compound  space group  lab value  method  V/N [Å^3/atom]
monoclinic NbAlO₄  -  -  MACE-MPA-0 (machine-learned potential)  12
Nb₂ZrHfO₈  I4̄2m  -  RPBE  11
Ta3NbC4  Pm-3m  -  DFT-LDA  11
ScInAlN3  P21/m  -  DFT (PBE)  11
Sn₂Hf₄SiGeO₁₆  P4̄m2  -  DFT (PBEsol)  12
face-centered cubic Au  -  volume = 16.88 Å³/atom (293 K, diffraction)  WC  17
NbC  Immm  NbC (Fm-3m): volume = 11.16 Å³/atom (diffraction)  DFT (PBEsol)  11
PbBrI  R3m  -  r²SCAN+rVV10  39
GaIn₃Se₄  Pm  -  SevenNet-0+D3(BJ) (machine-learned potential)  28
Al₂ZnNi₂Fe  Pm  -  MACE-MPA-0 (machine-learned potential)  12
Mn2Co  Fmmm  -  MACE-MPA-0 (machine-learned potential)  11
LiSbSe₂  P4/nmm  -  PBE+D3(BJ)  23
AlBiLa₂O₆  R3̄  -  DFT (PBE)  14
HgMgZn2S2Se2  Ima2  -  DFT (PBEsol)  23
Ge3C  R3m  -  DFT (PBE)  18
cubic SrF₂  -  volume = 16.26 Å³/atom (diffraction)  DFT (PBEsol)  16
NiPdGe₂  P2₁/m  -  DFT (PBEsol)  15
MoSeTe  P63mc  -  rev-vdW-DF2  23
Al2AsP  P3m1  -  SevenNet-0+D3(BJ) (machine-learned potential)  21
SnO  Pnma  SnO (P4/nmm): volume = 17.48 Å³/atom (diffraction)  r²SCAN+rVV10  19
SnTiBa₂O₆  Fm3̄m  -  DFT (PBE)  14
Ga₂SbP  P4̄m2  -  optB88-vdW  26
TaAs  I4₁md  -  r2SCAN meta-GGA  17
PdCoFe  I4mm  -  DFT (PBE)  13
TiTaO4  Pmma  -  DFT (PBEsol)  18
SnSiO₄  P4̄2₁m  -  MACE-MPA-0+D3(BJ) (machine-learned potential)  10
Al₂InScO₆  Cm  -  MACE-MPA-0 (machine-learned potential)  12
Al₂O₃  R3m  Al2O3 (R-3c): volume = 8.48 Å³/atom (diffraction)  r2SCAN meta-GGA  9
CuSeS  Pca21  -  DFT (PBE)  18
YNaS₂  R3̄m  volume = 22.49 Å³/atom (302 K, diffraction)  SevenNet-0 (machine-learned potential)  23
TiSiO₄  Pmn2₁  -  SevenNet-0 (machine-learned potential)  9
Ni₂CuO₄  Fd3̄m  -  DFT (PBE)  10